First-principles data

When TiSnS2 (#166) is calculated with r2SCAN, the atomic volume is 21.2 Å3/atom.

When ZrTiB2 (Amm2) is calculated with r2SCAN, the atomic volume is 12.1 Å3/atom.

We ran r2SCAN on hexagonal Ho2O3 and found that its atomic volume is 13.2 Å3/atom. In experiments on Ho2O3 (Ia-3), the volume is 14.80 Å³/atom (diffraction).

We ran r2SCAN on Mg6Ir7Al16 (#225) and found that its atomic volume is 15.9 Å3/atom.

We ran r²SCAN+rVV10 on Sr13Sn5Te18 (#8) and found that its atomic volume is 36.0 Å3/atom.

We ran r²SCAN+rVV10 on Bi2InS4Cl (#12) and found that its atomic volume is 24.9 Å3/atom.

We ran r²SCAN+rVV10 on BeSnF4 (#60) and found that its atomic volume is 12.6 Å3/atom.

When LiSrSnGe (Cmcm) is calculated with r2SCAN, the atomic volume is 24.2 Å3/atom.